* Zn4SSe3 (space group Cm), -0.5% biaxial strain in the (001) plane: B1WC calculated bandgap energy 2.4 eV
* La2CuAsS5 (space group Ima2), on the lattice of La2CuSbS5: HSE06 calculated bandgap energy 2.4 eV
* orthorhombic BaSi2, biaxial ε∥ = +1.6%, (010) plane: PBEsol calculated bandgap energy 0.7 eV; vs experiment: unstrained BaSi2 (orthorhombic, BaSi2 type, Pnma): band gap = 1.3 eV (300 K, indirect; one of two listed values)
* Ru5Pt (space group P-6m2): WC calculated bandgap energy 0.0 eV
* SrMgZn2F8 (space group Cmmm), +2.4% biaxial strain in the (001) plane, other dimensions held: HSE06 calculated bandgap energy 7.1 eV
* triclinic Hg2AsI2 (space group P-1): r2SCAN+D3(BJ)-ATM+SOC calculated bandgap energy 1.8 eV
* tetragonal SrPdGe3 (space group I4mm): N12 calculated bandgap energy 0.0 eV; vs experiment: band gap = 0 eV (BaNiSn3 type, a metal, no gap)
* Bi2Te3 (space group R3m): sX-LDA calculated bandgap energy 0.5 eV; vs experiment: Bi2Te3 (rhombohedral tetradymite, R-3m): band gap = 0.13 eV (earlier experiments)
* hexagonal ThTlInF6 (space group P-6), biaxial ε∥ = -1.5%, (0001) plane: DD-PBE0 calculated bandgap energy 4.3 eV
* monoclinic BaAgBiSeS2 (space group Pm): SCAN+rVV10 calculated bandgap energy 1.3 eV
* η-AuSn4 (space group Ccce), biaxial ε∥ = +0.8%, (010) plane: PBEsol calculated bandgap energy 0.0 eV
* tetragonal LuSeF (space group P4/nmm): HSE06 calculated bandgap energy 2.0 eV
* tetragonal Al5P4As (space group I-4m2), under 3 GPa: DD-RSH-CAM calculated bandgap energy 2.3 eV
* In3AlP4 (space group I-42m), -1.6% biaxial strain in the (100) plane: HISS+SOC calculated bandgap energy 2.4 eV; vs experiment: In3AlP4 (alloy, P63mc): band gap = 2.05 eV (nanostructure, 300 K, cathodoluminescence)
* tetragonal Ta8Al (space group I4/mmm), biaxial ε∥ = -0.5%, (001) plane: HSE06 calculated bandgap energy 0.0 eV
* orthorhombic InSe (space group Pnnm), using the InS cell parameters: r2SCAN+D3(BJ) calculated bandgap energy 1.1 eV; vs experiment: unstrained InSe (phase not stated): band gap = 1.23 eV (single crystal, 298 K, indirect)